First-principles data

When TiMoMn$_4$ [F$\bar{4}$3m, #216] is calculated with r²SCAN, the formation energy is 0.16 eV per atom.

We ran PET-OMat-S (machine-learned potential) on Cd$_4$PbTe$_5$ [R$\bar{3}$m, #166] and found that its formation energy is -0.31 eV per atom.

When CrPt6Cu [Fm-3m] is calculated with PET-OMat-S (machine-learned potential), the volume is 14.7 Å³ per atom.

When AgAuSnO2 [C2/c] is calculated with r²SCAN, the elastic Debye temperature is 191.4 K.

When BaHfSe3 [I4/mcm] is calculated with RS-DDH, the computed smallest direct gap is 1.474 eV.

When GeSi7C2 [R3m] (-1.5% biaxial strain in the (11-20) plane) is calculated with HSE, the density of states within about 0.2 eV of the Fermi level is 0.026 states/eV per atom.

When InGa$_3$PBi$_3$ [Pmm2, #25] is calculated with SCAN+rVV10, the density of states within about 0.2 eV of the Fermi level is 0.127 states/eV per atom.

We ran r²SCAN on Fe4Ir2GaSn [P-4m2] and found that its density is 12.00 g/cm³, its mean distance to the nearest neighbour is 2.594 Å, its lattice constant a is 4.232 Å, its lattice constant c is 6.151 Å and its mean distance from the Sn site to its 8 nearest neighbours is 2.661 Å.

When K2NiF4-type Ba$_2$SnO$_4$ (+1% strain applied along the [110] axis) is calculated with r2SCANh, the computed band gap is 4.29 eV.

We ran HSE on Ca3Ag2In [P4/mmm] and found that its formation energy is -0.33 eV per atom.

We ran HSEsol on W3VS6Se2 [P3m1] and found that its computed band gap is 0.00 eV.

We ran HISS on VPd$_3$ [P6$_3$/mmc, #194] and found that its density of states within about 0.2 eV of the Fermi level is 0.371 states/eV per atom, its spin polarisation near the Fermi level is 28.20 % and its largest spin moment on one atom is 2.523 μB.

We ran r²SCAN on BaZnO2 [P3121] and found that its volume is 16.8 Å³ per atom. Experiment gives it a volume of 16.84 Å³/atom (diffraction).

We ran SCAN on TlMnBr3 [Pm-3m] (on the lattice of TlMnCl3) and found that its largest spin moment on one atom is 4.300 μB.

We ran GGA-PBEsol on CoPd$_3$Ni$_4$ [I4/mmm, #139] and found that its lattice constant a is 3.684 Å, its lattice constant c is 14.25 Å, its density is 10.53 g/cm³ and its mean distance to the nearest neighbour is 2.538 Å.

We ran GGA-PBEsol on WTi$_2$Al$_3$ [Amm2, #38] (-1.2% strain applied along the [001] axis) and found that its volume is 15.4 Å³ per atom.

When PtCo4Ni3 [Pmm2] (-1% biaxial strain in the (010) plane) is calculated with GGA-PBEsol, the lattice constant a is 2.499 Å, the lattice constant b is 3.548 Å, the lattice constant c is 9.926 Å, the density is 11.45 g/cm³, the mean distance to the nearest neighbour is 2.398 Å and the shortest distance from Pt to its first shell of neighbours is 2.499 Å.

We ran HSE on Mg2Sn3ZnO6 [Pm] and found that its computed smallest direct gap is 2.153 eV and its median energy of the optical transitions is 6.032 eV.

When MgAt$_2$ [I$\bar{4}$2d, #122] is calculated with GGA-PBEsol, the lowest optical phonon at the zone centre (negative if imaginary) is 26.55 cm⁻¹, the mean electronic relative permittivity is 4.428, the long-wavelength refractive index (mean over directions) is 2.104 and the birefringence (extraordinary less ordinary index) is 0.015.

When YZnGa [Imm2, #44] is calculated with N12, the volume is 19.5 Å³ per atom.

We ran GGA-PBEsol on In$_4$ZrTe$_4$ [P$\bar{1}$, #2] (-1% strain applied along the [001] axis) and found that its longest distance from In to its first shell of neighbours is 3.836 Å and its mean transverse strain is 0.337 %.

We ran PET-OMat-S (machine-learned potential) on CoIrNi$_4$Zn$_2$C$_2$ [I4/mmm, #139] and found that its shear modulus (Hill average) is 77.08 GPa, its Young's modulus (Hill average) is 205.7 GPa, its elastic constant C11 is 282.3 GPa, its elastic constant C12 is 187.7 GPa, its elastic constant C13 is 119.7 GPa and its elastic constant C33 is 454.4 GPa.

When VTiNbS$_6$ [R3, #146] is calculated with r2SCAN+D3(BJ), the density of states within about 0.2 eV of the Fermi level is 0.392 states/eV per atom, the spin polarisation near the Fermi level is 58.29 % and the largest spin moment on one atom is 1.375 μB.

When Fe6Cu3PdNi2 [P4/mmm] (-2.25% biaxial strain in the (001) plane) is calculated with HSE, the net magnetic moment is 1.66 μB per atom.